DFT results

Hf2CS [R-3m]
functional: DFT (r2SCAN)
remark: doubtful
Drude plasma energy (along c): 1.602 eV
resistivity times mean free path, ρλ (along c): 78.65 10⁻¹⁶ Ω m²

Pd2In2AuSb [R-3m]
functional: DFT (r2SCAN)
calculated band gap: 0.00 eV

MgCuAg2 [Pmm2]
functional: hybrid DFT (HSE06)
volume: 16.6 Å³/atom

Fr2LaInI6 [Fm-3m]
functional: DFT-PBEsol
remark: without LO-TO splitting
highest zone-center phonon: 136 cm-1

MoBr6 [P-31m]
functional: rVV10
calculated band gap: 0.15 eV

InAlGa2S6 [Cm]
functional: DFT-PBEsol
elastic Debye temperature: 356.4 K

CuV3N [Pm-3m], same cell size and shape as Co3CuN
functional: DFT-PBEsol
remark: without LO-TO splitting
highest zone-center phonon: 964 cm-1

Al4NP3 [Amm2]
functional: DFT-PBEsol
lowest optical phonon at the zone centre (negative if imaginary): 90.92 cm⁻¹

CdNaKO2 [C2/m], same cell size and shape as RbNaCdO2
functional: hybrid DFT (HSE06)
mean distance to the nearest neighbour: 2.338 Å
mean distance from the K site to its 5 nearest neighbours: 2.959 Å

monoclinic hafnium oxide [P2_1/c], pressure: 2 GPa
functional: DFT-PBEsol
shear modulus (Hill average): 106.0 GPa
Young's modulus (Hill average): 269.7 GPa
Poisson's ratio (Hill average): 0.272
longitudinal speed of sound in a polycrystal: 5.696 km/s
transverse speed of sound in a polycrystal: 3.187 km/s
experiment: HfO2 (P21/c) at ambient pressure: shear modulus 109.2 GPa (powder, sonic resonance at room temperature); HfO2 (monoclinic, P21/c) at ambient pressure: Young's modulus 240 GPa (298 K); HfO2 (phase not stated) at ambient pressure: Poisson's ratio 0.25 (bulk value)

Zn5HgS5Se [P3m1]
functional: Stillinger-Weber (force field)
volume: 21.2 Å³/atom

Ba2SiGeO6 [P2_1]
functional: WC
electron effective mass: 0.43 m_e

MoAuLiSe4 [I-4]
functional: DFT (LDA)
calculated band gap: 0.00 eV

Be3HgS2Se2 [Pmm2], ε_biax = +1.6% in the (001) plane
functional: hybrid DFT (HSE06)
calculated smallest direct gap: 2.465 eV

AlCo2FeC [P4/mmm]
functional: DFT (LDA)
density of states within about 0.4 eV of the Fermi level: 0.990 states/eV per atom
spin polarisation near the Fermi level: -13.85 %
largest spin moment on one atom: 0.273 μB

half-Heusler BiMgCu, pressure: 3 GPa
functional: PET-OMAD-S (machine-learned potential)
volume: 20.2 Å³/atom

TiHfN2S [I4mm], ε_biax = +0.5% in the (001) plane
functional: hybrid DFT (HSE06)
volume: 18.3 Å³/atom

AlAgPdHf [F-43m], pressure: 5 GPa
functional: r²SCAN+SOC
density of states within about 0.2 eV of the Fermi level: 0.367 states/eV per atom
mean Fermi velocity: 5.394 10⁵ m/s

Sc2Ba2O5 [P4/mmm], pressure: 3 GPa
functional: DFT (LDA)
lowest optical phonon at the zone centre (negative if imaginary): 87.62 cm⁻¹

Pt3Ti2 [C2/m]
functional: WC
remark: doubtful: it includes the strain energy of another functional's geometry
formation energy: -0.93 eV/atom

zinc-blende SiGe, [001] axis strained uniaxially by +2.4%
functional: Tersoff (force field)
volume: 21.5 Å³/atom

SrBa2Br6 [P-62m]
functional: vdW-DF3-opt1
bulk modulus: 36 GPa

CaSrO2 [I4_1/amd], [110] axis strained uniaxially by -3%
functional: hybrid DFT (HSE06)
calculated smallest direct gap: 4.979 eV

Heusler Co2MnGe, pressure: 5 GPa
functional: DFT (r2SCAN)
lattice constant a: 5.643 Å
density: 9.072 g/cm³
mean distance to the nearest neighbour: 2.443 Å
shortest distance from Ge to its first shell of neighbours: 2.443 Å
longest distance from Ge to its first shell of neighbours: 2.443 Å
change in volume: -2.212 %
experiment: Co2MnGe (Fm-3m) at ambient pressure: a = 5.748 Å (300 K, synchrotron anomalous X-ray powder diffraction)